compound; symmetry; case; theory; result; experiment
SrGd2Ag8Ga3; C2/m; -; PBE+U; magnetization M 1.06 μB/atom; -
Cd2SSe; Cm; -; GGA-PBE; "distance from selenium to the closest atom in its first coordination shell 2.648 Å; largest Se–ligand distance in the first coordination shell 2.674 Å"; -
CdCaF4; Cmmm; -; GW (G0W0@PBE); computed minimum direct band gap 7.820 eV; -
Sr2FeTaO6; P4/mmm; +1% uniaxial strain along [100]; r²SCAN; "c-axis lattice parameter 8.076 Å; crystal density 6.604 g cm⁻³; average distance from each atom to its closest neighbor 2.109 Å; distance from oxygen to the closest atom in its first coordination shell 1.954 Å; largest O–ligand distance in the first coordination shell 2.084 Å; avg. transverse strain εT -0.240 %"; -
LiNbO3-type MnTiO3; -; +1.5% isotropic strain within the (0001) plane; GGA-PBE; "largest local spin magnetic moment μ_spin 4.312 Bohr magnetons; strain energy 4.220 meV/atom; mean in-plane stress (negative in compression) 4.387 GPa"; unstrained MnTiO3 (R3c): ordered moment = 3.9 μB (for Mn, 2 K, neutron diffraction)
MgSnO2; #187; -; MACE-MPA-0 (machine-learned potential); V/N 15.5 Å3/atom; -
NbWC2; #166; -; WC; "electronic density of states near the Fermi level (within about 0.2 eV) 0.413 states/eV per atom; mean carrier speed at the Fermi energy 7.032 10⁵ m/s"; -
ZrSe2; -; sheet; r²SCAN; electron affinity χ 5.11 eV; -
AgPb4O4Cl; -; sheet; r2SCAN+rVV10; computed minimum direct band gap 3.230 eV; -
Li2AgPd; #225; -; RPBE; lowest zone-center optical phonon frequency (negative if imaginary) 108.8 cm⁻¹; -
Nb2Pt3Co3; #115; -; MACE-MPA-0 (machine-learned potential); "elastic stiffness coefficient c44 133.8 GPa; ν (Hill average) 0.307; polycrystalline P-wave velocity 5.434 km s⁻¹; transverse acoustic velocity vT in polycrystalline form 2.869 km s⁻¹; Debye characteristic temperature from elastic data 394.2 K"; -
SrAlGeH; #156; -; HSE06@PBE; computed minimum direct band gap 1.718 eV; -
Fe2Co7Mn; #156; -; PET-OMat-S (machine-learned potential); lowest zone-center optical phonon frequency (negative if imaginary) 44.11 cm⁻¹; -
Ga3Al2As5; #119; -; LAK; average electron effective mass 0.10 m_0; -
AgAuTe; #63; -3% [001] uniaxial strain; GGA-PBEsol; V/N 24.0 Å3/atom; -
CsCdI2Br; #47; -; DFT-LDA; V/N 36.4 Å3/atom; -
NaNbO3; Amm2; -3% uniaxial strain along [010], other dimensions held; GGA-PBEsol; average electron effective mass 0.45 m_0; -
BaTiO3; #38; +1.2% isotropic strain within the (001) plane; DFT-LDA; "unit-cell parameter a 3.970 Å; lattice parameter b 5.655 Å; c-axis lattice parameter 5.564 Å; crystal density 6.200 g cm⁻³; average distance from each atom to its closest neighbor 2.063 Å; distance from titanium to the closest atom in its first coordination shell 1.870 Å"; "BaTiO3 (Amm2): a = 3.99, b = 5.669, c = 5.682 Å (diffraction, on the paper's own axes); unstrained BaTiO3 (P4mm): density = 6.04 g/cm³"
CsGeI2Br; #47; -; HSE06@PBE; computed band gap Eg 2.27 eV; -
ScAlN2; #166; +2% (0001) biaxial strain, out-of-plane dimension fixed; CHGNet 0.3.0+D3(BJ) (machine-learned potential); "strain energy 9.816 meV/atom; mean in-plane stress (negative in compression) 7.878 GPa"; -
Cs2PbCdBr6; #25; -1.2% [010] uniaxial strain; DFT-LDA; "largest Pb–ligand distance in the first coordination shell 2.901 Å; avg. transverse strain εT 0.537 %"; -
TaWS3Se; -; sheet, +1% uniaxial strain in its plane, at right angles to a shortest lattice vector; GGA-PBEsol; "unit-cell parameter a 3.254 Å; lattice parameter b 5.715 Å; average distance from each atom to its closest neighbor 2.440 Å; distance between the outermost atomic planes 3.257 Å; distance from tungsten to the closest atom in its first coordination shell 2.413 Å; largest W–ligand distance in the first coordination shell 2.551 Å"; -
Ca2NH; #164; at the lattice parameters of Ca2NF; SevenNet-0+D3(BJ) (machine-learned potential); elastic stiffness coefficient c44 19.80 GPa; -
In2AlP2Sb; I-4m2; +1.5% biaxial strain in the (001) plane; PET-MAD-S 1.6 (machine-learned potential); V/N 26.9 Å3/atom; -